Simulation summary

wadsleyite (Mg2O4Si), (121) facet
functional: r²SCAN
E_surf: 1.74 J m-2

BaW3N6 in P63/mcm
functional: r²SCAN+rVV10
E_form: -0.47 eV/atom

Li2Mg2W2O9 in P3c1
functional: r²SCAN
average volume per atom: 10.5 Å3/atom

Al2Ga3LiSe6Te2 in #5
functional: r²SCAN+rVV10
G: 22 GPa
Young's modulus of elasticity: 56 GPa

spessartine (Al2Mn3O12Si3)
functional: HSE
maximum magnetic moment on an individual atom: 4.36 Bohr magnetons
magnetisation μ0M: 0.00 T
energy by which FM order is favored over the best competing order: -5 meV per magnetic atom

Mo4TaTi in #65, (110) facet
functional: r²SCAN
E_surf: 3.06 J m-2

Cs4Li3MgAsTe3 in C2/m
functional: HSE06+D3
average volume per atom: 31.2 Å3/atom

O3TaZn in #2
functional: r²SCAN
average volume per atom: 13.7 Å3/atom

BaCa2O7Ru2 in #36
functional: r²SCAN+rVV10
average volume per atom: 12.7 Å3/atom

BaNiO2 in #63
functional: HSE
computed Eg (direct): 2.68 eV
computed Eg (with SOC): 2.68 eV

Ba2AlNbO6 in Fm-3m
functional: HSE
computed band gap: 4.60 eV

La4MgSi4 in Pnma
functional: r²SCAN
total magnetic moment per atom: 0.00 Bohr magnetons per atom

BaCdSiSe4 in Fdd2
functional: r²SCAN+rVV10
mass density: 4.83 g/cc
formation energy with respect to competing phases: -10 meV atom⁻¹
energy of cohesion: 3.92 eV/atom

Sc2AsSe in R-3m
functional: r²SCAN
G: 59 GPa
Young's modulus of elasticity: 144 GPa

Al2Hf5N3 in R-3m
functional: r²SCAN
mass density: 11.09 g/cc
formation energy with respect to competing phases: 33 meV atom⁻¹
energy of cohesion: 6.65 eV/atom
Fermi-level density of states: 0.34 per eV per atom

InLiO2 in #166
functional: HSE
computed Eg (direct): 4.15 eV
computed Eg (with SOC): 4.04 eV
mass density: 5.87 g/cc
formation energy with respect to competing phases: 21 meV atom⁻¹
observed: InLiO2 (I41/amd): optical gap = 4.0 eV (from a Tauc plot, at an unstated temperature, by diffuse reflectance, on a powder)